Computed values

- cubic perovskite BaMoO₃ (Pm-3m), +1.2% isotropic strain within the (001) plane: HSE06 hybrid DFT volume 13.1 Å³/atom
- Al₄GeO₈ (C2/m): DFT (PBEsol) volume 10.0 Å³/atom
- ZrSn₂S₄Se₂ (P3m1), -1.5% [11-20] uniaxial strain: optB88-vdW volume 24.3 Å³/atom
- Ir2AgZn4 (Cmmm): r²SCAN+SOC volume 15.3 Å³/atom
- GeO₂ (Pna2₁), +0.5% [100] uniaxial strain: r²SCAN+rVV10 volume 14.7 Å³/atom [lab value: unstrained GeO2 (P42/mnm): volume 9.22 Å³/atom (diffraction)]
- HfZr₂SnO₈ (P-42m): DFT (PBEsol) volume 11.1 Å³/atom
- Zr₂C (P-3m1): BEEF-vdW volume 17.4 Å³/atom
- Y₂CuAgSn (Amm2), under 2 GPa: DFT (PBEsol) volume 21.2 Å³/atom
- BaGeAs2O8 (C2/m), -2% biaxial strain in the (001) plane: r2SCAN meta-GGA volume 13.6 Å³/atom
- MgZn₄Se₃Te₂ (R3m), -2% isotropic strain within the (0001) plane: PET-OMat-S (machine-learned potential) volume 26.1 Å³/atom
- In2GaAlP4 (P3m1): optB88-vdW volume 23.8 Å³/atom
- BaSr₃Co₂Pd₂N₂ (Fmmm): HSE06 hybrid DFT volume 20.9 Å³/atom
- CO₂ (Cc): r2SCAN meta-GGA volume 7.8 Å³/atom [lab value: CO2 (Pa-3): volume 14.82 Å³/atom (150 K, diffraction)]
- MgHgTe2 (Amm2): SOGGA volume 32.7 Å³/atom
- HfSi₂GeO₈ (Cmm2): DFT (PBEsol) volume 9.3 Å³/atom
- CdMgSSe (P3m1): HISS volume 25.5 Å³/atom
- SrCdO₂ (Pnma): DFT (PBEsol) volume 14.8 Å³/atom
- C49 TiSi₂ (Cmcm): SevenNet-0 (machine-learned potential) volume 14.4 Å³/atom [lab value: TiSi2 (Fddd): volume 14.14 Å³/atom (diffraction)]
- cubic Ni₄N, +1.2% isotropic strain within the (001) plane: CHGNet 0.3.0 (machine-learned potential) volume 10.4 Å³/atom
- Fe₅NiGa₂ (I4/mmm), -3% isotropic strain within the (100) plane: HSE06 hybrid DFT volume 12.2 Å³/atom
- β-Ge₃N₄ (P6₃/m): r²SCAN+D3(BJ)-ATM volume 12.3 Å³/atom
- SrCu2Al (P63/mmc): r²SCAN+D3(BJ)-ATM volume 20.8 Å³/atom
- HfZr₂Pt₃Ga₃ (Amm2): DFT (PBEsol) volume 17.2 Å³/atom
- CsRbAu₂O₄ (Amm2): r2SCAN meta-GGA volume 23.3 Å³/atom